DFT results

| Formula | Space group | experiment | Functional | Remark | Result |
|---|---|---|---|---|---|
| V3PdSb3 | C2/m | - | r2SCAN+rVV10 | - | maximum local magnetic moment 2.07 μ_B; volume magnetization μ_0M 0.18 T; abs(P(E_F)) 4 % |
| Co3TiS5 | Cm | - | r2SCAN+rVV10 | - | maximum local magnetic moment 2.13 μ_B; volume magnetization μ_0M 0.07 T; abs(P(E_F)) 18 % |
| V5GaSb2 | I4/mcm | - | r²SCAN | - | maximum local magnetic moment 1.95 μ_B; volume magnetization μ_0M 0.00 T; ferromagnetic stabilization energy relative to the lowest competing magnetic order -118 meV per magnetic atom |
| LuVBi2 | Cmcm | - | r2SCAN+rVV10 | - | maximum local magnetic moment 1.60 μ_B; volume magnetization μ_0M 0.00 T; abs(P(E_F)) 1 % |
| NiSnO3 | R-3 | - | r2SCAN+U+rVV10 | - | maximum local magnetic moment 1.71 μ_B; volume magnetization μ_0M 0.00 T; ferromagnetic stabilization energy relative to the lowest competing magnetic order -2.2 meV per magnetic atom |
| Li3Mg2Ni2RuO8 | Fmm2 | - | r2SCAN+U | - | maximum local magnetic moment 1.66 μ_B; volume magnetization μ_0M 0.00 T; ferromagnetic stabilization energy relative to the lowest competing magnetic order -38.9 meV per magnetic atom |
| MoMn3AlAs4 | Pm | - | r2SCAN+rVV10 | the magnetic order is undecided | maximum local magnetic moment 4.10 μ_B; volume magnetization μ_0M 0.24 T; abs(P(E_F)) 25 %; ferromagnetic stabilization energy relative to the lowest competing magnetic order -84 meV per magnetic atom |
| CrWF7 | P42/mmc | - | r2SCAN+U+rVV10 | - | maximum local magnetic moment 2.41 μ_B; volume magnetization μ_0M 0.00 T; ferromagnetic stabilization energy relative to the lowest competing magnetic order -11 meV per magnetic atom |
| V3As2Se3 | P63/mmc | - | r2SCAN+rVV10 | - | maximum local magnetic moment 1.60 μ_B; volume magnetization μ_0M 0.00 T; abs(P(E_F)) 0.00 %; ferromagnetic stabilization energy relative to the lowest competing magnetic order -66 meV per magnetic atom |
| TiNbCrMnNi | P4/nmm | - | r²SCAN | - | maximum local magnetic moment 2.61 μ_B; volume magnetization μ_0M 0.00 T; abs(P(E_F)) 0.00 % |
| MgFe2Ni3Sb3 | Imm2 | - | r²SCAN | the magnetic order is undecided | maximum local magnetic moment 3.35 μ_B; volume magnetization μ_0M 0.65 T; abs(P(E_F)) 31 %; ferromagnetic stabilization energy relative to the lowest competing magnetic order 1 meV per magnetic atom |
| LaFe4Al8 | I4/mmm | - | r²SCAN | - | maximum local magnetic moment 2.22 μ_B; volume magnetization μ_0M 0.00 T; abs(P(E_F)) 0.00 %; ferromagnetic stabilization energy relative to the lowest competing magnetic order -6 meV per magnetic atom |
| Mn2NiAl3 | P-3m1 | - | r²SCAN | - | maximum local magnetic moment 3.15 μ_B; volume magnetization μ_0M 0.96 T; abs(P(E_F)) 28 %; ferromagnetic stabilization energy relative to the lowest competing magnetic order 31 meV per magnetic atom |
| TiTaO3 | Pmmn | - | r2SCAN+U | the magnetic order is undecided | maximum local magnetic moment 0.73 μ_B; volume magnetization μ_0M 0.10 T; ferromagnetic stabilization energy relative to the lowest competing magnetic order 0.0 meV per magnetic atom |
| La4CuMn3P3O4Te | Pmm2 | - | r²SCAN | - | maximum local magnetic moment 3.77 μ_B; volume magnetization μ_0M 0.00 T; ferromagnetic stabilization energy relative to the lowest competing magnetic order -298 meV per magnetic atom |
| Y2Fe3Os | R-3m | - | r²SCAN | the magnetic order is undecided | maximum local magnetic moment 2.76 μ_B; volume magnetization μ_0M 0.00 T; abs(P(E_F)) 0.00 %; ferromagnetic stabilization energy relative to the lowest competing magnetic order -1.7 meV per magnetic atom |
| MnCuZnP2 | Pm | - | r2SCAN+rVV10 | - | maximum local magnetic moment 2.88 μ_B; volume magnetization μ_0M 0.00 T; abs(P(E_F)) 0.00 %; ferromagnetic stabilization energy relative to the lowest competing magnetic order -33 meV per magnetic atom |
| ScCo3B2 | P6/mmm | - | r²SCAN | - | maximum local magnetic moment 0.55 μ_B; volume magnetization μ_0M 0.00 T; abs(P(E_F)) 0.00 %; ferromagnetic stabilization energy relative to the lowest competing magnetic order -12 meV per magnetic atom |
| DyMnSi | P4/nmm | DyMnSi (Pnma): ordered moment = 9.1 μB (for Dy, 2 K, powder neutron diffraction) | r²SCAN | 4f moments left out | maximum local magnetic moment 3.57 μ_B; volume magnetization μ_0M 0.00 T; abs(P(E_F)) 0.00 %; ferromagnetic stabilization energy relative to the lowest competing magnetic order -169 meV per magnetic atom |
| La3Hf4N3 | P-3 | - | r²SCAN | the magnetic order is undecided | maximum local magnetic moment 0.24 μ_B; volume magnetization μ_0M 0.01 T; abs(P(E_F)) 7 %; ferromagnetic stabilization energy relative to the lowest competing magnetic order 0.0 meV per magnetic atom |
| Ca3Co2O5 | R-3m | - | r2SCAN+U | the magnetic order is undecided | maximum local magnetic moment 2.65 μ_B; volume magnetization μ_0M 0.00 T; ferromagnetic stabilization energy relative to the lowest competing magnetic order 0.0 meV per magnetic atom |
| CoRhBi | P4/nmm | - | r2SCAN+rVV10 | - | maximum local magnetic moment 2.04 μ_B; volume magnetization μ_0M 0.51 T; abs(P(E_F)) 32 % |
| AlNbO3 | R-3 | - | r²SCAN | the magnetic order is undecided | maximum local magnetic moment 0.18 μ_B; volume magnetization μ_0M 0.00 T; ferromagnetic stabilization energy relative to the lowest competing magnetic order -1 meV per magnetic atom |
| Na2CuCoF7 | C2/c | - | r2SCAN+U | - | maximum local magnetic moment 3.05 μ_B; volume magnetization μ_0M 0.00 T; ferromagnetic stabilization energy relative to the lowest competing magnetic order -37.2 meV per magnetic atom |